Calculated properties

| Compound | Space group | Case | Functional | Remark | Calculated direct band gap [eV] | experimental value |
|---|---|---|---|---|---|---|
| In2PAs | P-4m2 | - | DFT (PBEsol) | doubtful: the gap is so narrow that the bands may be crossed or inverted | 0.047 | - |
| zinc blende BN | - | (001) in-plane biaxial strain of +3%, no out-of-plane cell relaxation | GFN1-xTB (tight binding) | - | 9.015 | BN (hexagonal (layered), P63/mmc): smallest direct gap 6.42 eV (film, 300 K, photocurrent excitation spectroscopy) |
| Ga2AlN3 | I-4m2 | - | TASK | - | 3.703 | Ga2AlN3 (alloy, P63mc): band gap 4.09 eV (film, photoluminescence peak) |
| rock salt NaI | - | - | HSE06 hybrid DFT | - | 4.871 | band gap 5.9 eV (at an uncertain temperature) |
| Mg2CaAs2 | P-3m1 | (0001)-plane biaxial strain: +1.5% | GW (G0W0 from PBE) | - | 2.230 | - |
| zinc-blende ZnSe | F-43m | - | PBE0@PBE | - | 3.071 | band gap 2.7 eV (bulk) |
| zinc blende BP | F-43m | external pressure of 6 GPa | DFT-LDA | - | 3.503 | BP (F-43m): smallest direct gap 4.25 eV (film, photo- and electroreflectance) |
| MoSrS4 | I4_1/a | - | mBJ | - | 1.208 | - |
| rock-salt ZnO | Fm-3m | - | optB88-vdW | - | 2.200 | ZnO (hexagonal, P63mc): band gap 3.3 eV |
| wurtzite ZnS | P63mc | +1.6% uniaxial strain along [0001] | DFT (PBEsol) | - | 2.059 | unstrained ZnS (2H, P63mc): band gap 3.91 eV (2 K, gap at Gamma) |
| LiBaF3 | Pm-3m | - | GW (G0W0 from PBE) | - | 9.876 | band gap 9.8 eV |
| CsNiCl3-type CdCsBr3 | - | - | r²SCAN+rVV10 | - | 3.543 | optical gap 4.1 eV (experimental value quoted from earlier work) |
| rock salt CsBr | Fm-3m | - | GW (G0W0 from PBEsol) | - | 6.837 | CsBr (CsCl type, Pm-3m): band gap 7.3 eV (mostly low-temperature values) |
| rock salt SrSe | Fm-3m | uniaxial strain ∥ [110]: -0.8% | GW (G0W0 from PBE) | - | 4.054 | unstrained SrSe (NaCl type, Fm-3m): smallest direct gap 4.47 eV (single crystal, 2 K, direct gap at X point) |
| ZrSiC2 | R3m | external pressure of 20 GPa | r2SCAN meta-GGA | - | 1.242 | - |
| cubic CdTe | - | external pressure of 4 GPa | PBE+D3 | - | 0.993 | CdTe (F-43m) at ambient pressure: band gap 1.45 eV (bulk) |